First-principles data

We ran PBE+D3(BJ) on ordered GaSe0.875S0.125 [P3m1] and found that its calculated Eg is 0.8 eV.
We ran DFT-PBE on Sr3TeO6 [R-3] and found that its calculated Eg is 3.3 eV.
We ran DFT-PBEsol on W3MoO12 [P4/mmm] (+1% biaxial strain in the (001) plane) and found that its calculated Eg is 0.2 eV.
We ran PBE0 on Sr2SnTiO6 [I4/m] and found that its calculated Eg is 5.4 eV.
When MnFeCo3Ni3 [P4mm] (+1.5% biaxial strain in the (001) plane) is calculated with DFT-PBEsol, the calculated Eg is 0.0 eV.
When a sheet of BiScSTe2 (+3% biaxial strain in its plane) is calculated with DFT-PBE, the calculated Eg is 0.9 eV.
We ran HSE06@PBE on SnSi2O6 [C2] (+2.4% biaxial strain in (100), no Poisson relaxation) and found that its calculated Eg is 5.2 eV.
We ran DFT-PBEsol on ordered Pd2Ge0.5Si0.5 [P-6m2] (at p = 6 GPa) and found that its calculated Eg is 0.0 eV.
We ran PBE0 on cubic PbTiO3 [Pm-3m] (Pmmm prior to relaxation) and found that its calculated Eg is 3.4 eV.
When anatase-type ZrO2 [I4_1/amd] (biaxially strained by -3% in the (110) plane) is calculated with DFT-PBE, the calculated Eg is 3.8 eV. Experiment gives unstrained ZrO2 (P21/c) a band gap of 5.5 eV.
When Cs2HfS3 [P2_1/m] (ε = -2.25% along [001], all other strain components zero) is calculated with GLLB-SC, the calculated Eg is 3.0 eV.
We ran PW91 on TaNbAsP [Imm2] (-2.4% biaxial strain in (100), no Poisson relaxation) and found that its calculated Eg is 0.0 eV.
We ran HSE06@PBE on Mg3CdZn2O6 [Cm] (biaxially strained by -1.2% in the (001) plane) and found that its calculated Eg is 3.1 eV.
We ran DFT (r2SCAN) on Ge2CO6 [C222] (at p = 5 GPa) and found that its calculated Eg is 4.5 eV.
When CdI2-type MgCl2 (biaxially strained by +0.5% in the (0001) plane) is calculated with r2SCAN+D3(BJ), the calculated Eg is 6.3 eV. As measured, unstrained MgCl2 (R-3m) has a band gap of 9.2 eV.
When HfZrO4 [P-4m2] (-1.5% biaxial strain in the (001) plane) is calculated with DFT-PBE, the calculated Eg is 4.4 eV.